DFT results

Sr2ZrHfO6 (space group Fm-3m) / DFT-PBE (remark: doubtful: it includes the strain energy of another functional's geometry) / energy of formation: -3.4 eV per atom
Cs2NaGaF6 (space group Fm-3m) / PET-OMAD-S (machine-learned potential) / volume: 16 Å³ per atom
Ba2TiSnO6 (space group P4/mmm), -1% isotropic strain within the (100) plane / rigid-ion Morse (force field) / energy relative to the unstrained cell: 2.813 meV/atom / mean in-plane stress, positive in tension: -3.411 GPa
MnPd (space group R-3m) / RPBE (remark: not the ground state; doubtful) / mean Fermi velocity: 4.866 10⁵ m/s
MgZnO2 (space group P3m1), +1.6% biaxial strain in the (0001) plane / HSE06@PBE / calculated band gap: 3.4 eV [measured: MgZnO2 (alloy, P63mc): band gap 4.5 eV (film)]
RbAu3Se2 (space group P-3m1), +3.6% biaxial strain in the (0001) plane, other dimensions held / DFT-PBEsol / calculated band gap: 1.5 eV
RbKS3 (space group Cmc2_1) / GLLB-SC / calculated smallest direct gap: 2.893 eV
GeSi5N8 (space group R-3m), -3% biaxial strain in the (0001) plane / DFT-PBEsol (remark: without LO-TO splitting) / top optical phonon: 1007 cm⁻¹
Ca2Mn2O5 (space group Pbam) / DFT-PBEsol (remark: not the ground state) / density of states within about 0.4 eV of the Fermi level: 0.135 states/eV per atom / spin polarisation near the Fermi level: 31.61 % / largest spin moment on one atom: 2.999 μB
ThSbSe (space group P4/nmm) / r2SCAN+SOC / energy of formation: -1.4 eV per atom
Na2Mn3O7 (space group P-1) / PBE+U / largest spin moment on one atom: 3.150 μB
Li2BiVO6 (space group R3), lattice fixed to that of Li2BiNbO6 / DFT-PBE / mean electron mass: 1.21 electron masses
WC-type niobium nitride / DFT-PBE (remark: without LO-TO splitting) / top optical phonon: 516 cm⁻¹
CSi2 (space group Cm) / PET-MAD-S 1.6 (machine-learned potential) / bulk modulus: 145 GPa
zinc-blende ZnO / DFT-PBE / bulk modulus: 130 GPa [measured: ZnO (hexagonal, P63mc): bulk modulus 143 GPa (293 K, polycrystal average from single-crystal data)]
Ca2ZrTiO6 (space group I4/m) / r2SCAN+rVV10 (remark: doubtful) / mean electron mass: 1.01 electron masses
zinc-blende cadmium telluride, -3% strain applied along the [111] axis / PET-MAD-S 1.6 (machine-learned potential) (remark: without LO-TO splitting) / top optical phonon: 139 cm⁻¹ [measured: unstrained CdTe (F-43m): highest zone-centre phonon 141 cm⁻¹ (Raman scattering)]
HfSnTe4 (space group Imma) / DFT-PBEsol (remark: without LO-TO splitting) / top optical phonon: 167 cm⁻¹
CdSnO2 (space group P4/nmm), P = 1.5 GPa / optB88-vdW / calculated band gap: 1.0 eV
Ga2SeS (space group R3m) / DFT-PBE / hole mass (harmonic mean over directions): 0.309 m_e
Ge5SnN8 (space group Pm) / PET-OMat-S (machine-learned potential) / lowest optical phonon at the zone centre (negative if imaginary): 88.14 cm⁻¹
SrHfSb2Te2 (space group P4mm) / PET-OMat-S (machine-learned potential) / lowest optical phonon at the zone centre (negative if imaginary): 44.89 cm⁻¹
lanthanum yttrium oxide (LaYO3) (space group P3m1), -1.2% isotropic strain within the (0001) plane / LDA (VWN) / calculated smallest direct gap: 4.342 eV
MnP-type nickel monosilicide, +1.6% isotropic strain within the (001) plane / PET-OMat-S (machine-learned potential) (remark: doubtful: it relaxed to a cell whose proportions differ from the given one's by over 8%) / energy relative to the unstrained cell: 4.417 meV/atom / mean in-plane stress, positive in tension: 3.576 GPa